C15 ScAl2, neutral Al vacancy (V(Al)), cell size N_atoms = 24
functional: DFT-PBEsol
mean outward relaxation of the nearest neighbours around the defect: -0.100 Å
displacement d_max of the most displaced host atom: 0.111 Å

defect chalcopyrite zinc indium selenide, Mg on the Zn site (Mg(Zn)), doped at 1 in 5, biaxially strained by +0.75% in the (001) plane
functional: DFT-PBEsol
calculated widest DOS gap near the Fermi level EF: 0.999 eV
calculated energy gap between occupied and unoccupied states: 0.999 eV
experiment: undoped ZnIn2Se4 (defect chalcopyrite, I-4): band gap = 1.82 eV (photoelectric)

WMoSi4 (space group C2/m), (100) surface, 4.1 Å film
functional: DFT-r2SCAN
remark: doubtful: it includes the strain energy of another functional's geometry
E_surf: 2.37 J m-2

CoAgSiGe (space group Pmc21)
functional: DFT-PBE
remark: doubtful: it includes the strain energy of another functional's geometry
enthalpy of mixing ΔH_mix from the Pmc21 end members CoAgSi2 and CoAgGe2: -10.56 meV atom⁻¹

tetragonal indium(II) telluride (space group I4/mcm, no. 140), (1 0 1)-oriented surface, d_slab = 10.8 Å
functional: DFT-PBE
WF: 4.19 eV

rutile SnO2 (space group P42/mnm), (001) surface, 8.0 Å film
functional: revPBE
remark: doubtful: it includes the strain energy of another functional's geometry
E_surf: 1.65 J m-2

orthorhombic Ge1 Se2 Sn1 (space group Pmc21, no. 26), 2D sheet, 3-layer
functional: DFT-r2SCAN
calculated smallest valence-to-conduction band gap at the same k-point: 0.813 eV

β-indium(II) selenide, As on the Se site (As(Se)), 1 in every 16 substituted
functional: DFT (LDA)
remark: doubtful
total magnetic moment per cell: 0.000 Bohr magnetons
largest single-site spin moment (m_max): 0.000 Bohr magnetons

MnFe2Si (space group Fm-3m)
functional: DFT (LDA)
volume: 10.2 A^3/atom
experiment: volume = 10.92 Å³/atom (diffraction)

Al1 H1 O1 S1, 2D sheet
functional: PBE+D4
mean in-plane stiffness (2D Young's modulus): 151.6 N/m

orthorhombic Ge1 Mo1 O4 (space group Cmmm, no. 65), (0 1 0)-oriented surface, d_slab = 10.1 Å
functional: AM05
remark: not the ground state; doubtful
WF: 5.04 eV

scheelite strontium tungsten oxide, (0 0 1)-oriented surface, d_slab = 5.9 Å
functional: HSE06@PBE
calculated smallest valence-to-conduction band gap at the same k-point: 6.433 eV

orthorhombic zinc silicon nitride
functional: DFT-PBEsol
crystallographic density Dx: 4.906 g/cm³
average nearest-neighbor distance: 1.815 Å
unit cell dimension a: 5.240 Å
b-axis length: 6.241 Å
unit-cell parameter c: 5.029 Å
mean Si–neighbor distance (4 nearest neighbors): 1.751 Å
experiment: a = 5.246, b = 6.28, c = 5.022 Å (powder XRD, on the paper's own axes)

triclinic Ca1 Mg2 O8 Sr1 (space group P-1, no. 2)
functional: DFT-PBEsol
mean Sr–neighbor distance (6 nearest neighbors): 2.515 Å

rhombohedral sodium tantalum oxide (space group R-3, no. 148)
functional: r2SCAN+D3(BJ)
bulk modulus B: 94 GPa

LuNbSe4 (space group P-6m2), Ta substituting for Nb, under -1% of biaxial strain in the (0001) plane, 1 in 4
functional: PBE+D3(BJ)
remark: doubtful
DOS within ~0.4 eV of EF: 0.734 states/eV per atom